Simulation summary

MgCd2Hg2S5 (space group Imm2), neutral V_Cd center (site 2 of 2), 30-atom cell by hybrid DFT (HSE06) (remark: doubtful: the moment doesn't fit the electron count, so bands are partly filled on this k-mesh) → calculated widest DOS gap near the Fermi level E_F 1.444 eV, calculated gap between the highest occupied and lowest unoccupied levels 0.000 eV, cell spin magnetic moment 1 Bohr magnetons, highest spin moment of any atom 0.285 Bohr magnetons
Mg2Cd2HgTe5 (space group C2) by DFT (PBEsol) → calculated widest DOS gap near the Fermi level E_F 1.009 eV, calculated gap between the highest occupied and lowest unoccupied levels 1.009 eV
Cd7HgSe8 (space group P3m1), Sb substituting for Se (site 4 of 8), 1 in 24 by hybrid DFT (HSE06) → calculated widest DOS gap near the Fermi level E_F 0.605 eV, calculated gap between the highest occupied and lowest unoccupied levels 0.000 eV
Ni2InTaO6 (space group R3), Se_O center (site 1 of 2), 1 in 24 by DFT (r2SCAN) → calculated widest DOS gap near the Fermi level E_F 1.962 eV, calculated gap between the highest occupied and lowest unoccupied levels 1.962 eV
Ga2Te5 (space group I4/m) by DFT-LDA → calculated widest DOS gap near the Fermi level E_F 0.912 eV, calculated gap between the highest occupied and lowest unoccupied levels 0.912 eV; vs lab value: Ga2Te5 (I4/m): smallest direct gap = 1.36 eV (film, optical absorption corrected for scattering)
Hg2ZnS3 (space group C2), Cd_Hg center, 1 in 8 by hybrid DFT (HSE06) → calculated widest DOS gap near the Fermi level E_F 2.332 eV, calculated gap between the highest occupied and lowest unoccupied levels 2.332 eV
ilmenite-type CuVO3 (space group R-3) by B3PW91 → calculated widest DOS gap near the Fermi level E_F 1.827 eV, calculated gap between the highest occupied and lowest unoccupied levels 1.827 eV
Zn6S5Se (space group C222), neutral V_S center (site 1 of 3), 24-atom cell by hybrid DFT (HSE06) → calculated widest DOS gap near the Fermi level E_F 2.349 eV, calculated gap between the highest occupied and lowest unoccupied levels 2.349 eV
LiTiNO (space group Pmmn) by hybrid DFT (HSE06) → calculated widest DOS gap near the Fermi level E_F 2.252 eV, calculated gap between the highest occupied and lowest unoccupied levels 2.252 eV
TiS3 (space group P21/m), Ni_Ti center, 1 in 8 by hybrid DFT (HSE06) → calculated widest DOS gap near the Fermi level E_F 0.732 eV, calculated gap between the highest occupied and lowest unoccupied levels 0.732 eV; vs lab value: undoped TiS3 (P21/m): band gap = 0.9 eV (77 K, photocurrent spectroscopy)
tetragonal zircon BiVO4 (space group I41/amd), Li substituting for V, 12.5% Li by hybrid DFT (HSE06) → calculated widest DOS gap near the Fermi level E_F 1.173 eV, calculated gap between the highest occupied and lowest unoccupied levels 0.977 eV, cell spin magnetic moment 2 Bohr magnetons, highest spin moment of any atom 0.384 Bohr magnetons
Mg4Zn3O7 (space group Imm2), N_O center (site 4 of 7), 2.86% N by LC-ωPBE (remark: doubtful) → calculated widest DOS gap near the Fermi level E_F 7.576 eV